Computed values

WSeBr$_4$ (space group P-1, no. 2)
functional: r²SCAN+rVV10
mass density: 5.47 g/cm³
energy above the convex hull of competing phases: 12 meV atom⁻¹
energy of cohesion: 3.36 eV atom⁻¹

NH$_4$H$_2$PSe$_2$ (space group Cmme, no. 67)
functional: r²SCAN+D4
formation energy per atom: -0.26 eV atom⁻¹

Y$_2$Mn$_3$Ni (space group R-3m, no. 166)
functional: DFT-r2SCAN
volume: 18.5 Å³ per atom

Li3InCl6 (space group C2)
functional: DFT-r2SCAN
mass density: 2.63 g/cm³
energy above the convex hull of competing phases: 11 meV atom⁻¹
energy of cohesion: 3.28 eV atom⁻¹

NaBaVO4 (space group P3)
functional: a learned potential, harmonic, on a structure that the potential relaxed and DFT didn't
wavenumber of the lowest-lying q = 0 optical phonon computed with an ML potential (negative for an unstable mode): -10 1/cm
highest zone-centre mode wavenumber from an ML force field neglecting LO/TO splitting: 919 1/cm
phonon ω$_{min}$ over cell-doubling q (ML potential, < 0 if imaginary): -35 1/cm
imaginary soft-mode frequency from an ML potential (most negative value, 0 if none): -35 1/cm
maximum phonon frequency (machine-learning potential): 976 1/cm

ZnW2O6 (space group P42/mnm)
functional: DFT-r2SCAN
calculated electronic band gap: 1.10 eV

Mn$_3$GeN (space group Cmcm, no. 63)
functional: DFT-PBE
volume: 11.7 Å³ per atom

BaB$_4$O$_7$ (space group C2, no. 5)
functional: DFT-PBE
calculated electronic band gap: 6.74 eV

HoTaOsIr (space group F-43m)
functional: DFT-PBE
mass density: 17.05 g/cm³
energy above the convex hull of competing phases: 228 meV atom⁻¹
total density of states (TDOS) at E$_F$: 0.84 per eV per atom

Na2O2 (space group P-62m)
functional: a fit to the RPA's screening (on r²SCAN's bands)
inverse screening length: 1.36 Å⁻¹

ThIrSb (space group F-43m, no. 216)
functional: DFT-PBE
net spin moment: 0.00 μB per atom

LiFeCl$_4$ (space group P-42c, no. 112)
functional: a study of an altermagnet's splitting in HSE06 (with r²SCAN+rVV10's k-mesh correction)
HSE06 mean altermagnetic band splitting: 0.065 eV

double perovskite Ca$_2$CrOsO$_6$
functional: r²SCAN+U
net spin moment: 0.00 μB per atom

Li$_2$Cu$_3$Mn$_5$Te$_{10}$ (space group P2, no. 3)
functional: r²SCAN+rVV10
volume: 28.3 Å³ per atom

Li$_2$OsNbO$_6$ (space group Pnn2, no. 34)
functional: DFT-r2SCAN
formation energy per atom: -2.11 eV atom⁻¹

NaLi$_2$BeAlS$_4$ (space group C2, no. 5)
functional: r²SCANh
volume: 19.0 Å³ per atom

Ni$_2$TiO$_4$ (space group Cmmm, no. 65)
functional: r²SCAN+U
mass density: 5.17 g/cm³
energy above the convex hull of competing phases: 99 meV atom⁻¹

Mn2Ni3P3 (space group I4/mmm)
functional: r²SCAN+rVV10
formation energy per atom: -0.57 eV atom⁻¹

TiWC$_2$ (space group P6$_3$/mmc, no. 194)
functional: DFT-r2SCAN
mass density: 10.50 g/cm³
energy of cohesion: 7.57 eV atom⁻¹
total density of states (TDOS) at E$_F$: 0.09 per eV per atom

CrTaF$_7$ (space group C2/c, no. 15)
functional: r²SCAN+U
volume: 17.1 Å³ per atom

SrHgO$_2$ (space group C2/c, no. 15), gap: HSE06, wavelength: 589, thickness: 500
functional: r²SCAN with independent particles and HSE06's gap, where absorption reaches 1 per μm
remark: by direct transitions alone, 0.56 eV above the indirect gap
optical absorption edge taken at α = 1 μm⁻¹: 4.60 eV

Ti$_8$Ge (space group P-62m, no. 189)
functional: DFT-r2SCAN
net spin moment: 0.02 μB per atom

TlVHBr$_2$ (space group Amm2, no. 38)
functional: r²SCAN+U+rVV10
net spin moment: 0.00 μB per atom

rock salt EuSe
functional: r²SCAN+rVV10
net spin moment: 3.50 μB per atom
measured: saturation moment per atom = 3.35 μB (powder, saturation magnetization extrapolated to 0 K)